{"formula": "trigonal Al₃ScO₆", "sg": "P-3m1", "case": "at 4 GPa", "xc": "hybrid DFT (HSE06)", "calculated band gap [eV]": 6.02}
{"formula": "InPS4", "sg": "I-4", "case": "+1.5% biaxial strain in the (100) plane", "xc": "DFT (PBEsol)", "calculated band gap [eV]": 2.22, "experiment": "unstrained InPS4 (I-4): band gap = 3.44 eV"}
{"formula": "rhombohedral Ag₃Co₂", "sg": "R-3m", "xc": "DFT (PBE)", "calculated band gap [eV]": 0.00}
{"formula": "orthorhombic Ga₄As₃Bi", "sg": "Pmm2", "case": "biaxially strained by -0.75% in the (001) plane", "xc": "RPBE", "calculated band gap [eV]": 0.00}
{"formula": "trigonal CrNbCN", "sg": "P3m1", "case": "+3% biaxial strain parallel to (11-20), zero out-of-plane strain", "xc": "DFT (r2SCAN)", "calculated band gap [eV]": 0.00}
{"formula": "monoclinic ZnCdMg₂O₄", "sg": "Pm", "case": "biaxially strained by -2% in the (001) plane", "xc": "DFT (PBE)", "calculated band gap [eV]": 1.22}
{"formula": "trigonal ZrSeS", "sg": "P3m1", "case": "using the SnSeS cell parameters", "xc": "DFT (r2SCAN)", "calculated band gap [eV]": 1.03, "experiment": "unstrained ZrSeS (alloy, P-3m1): band gap = 1.32 eV (optical absorption)"}
{"formula": "lonsdaleite Si", "xc": "GW (G₀W₀@PBE)", "calculated band gap [eV]": 0.94, "experiment": "band gap = 1.2 eV (4-layer polytype, optical transmission)"}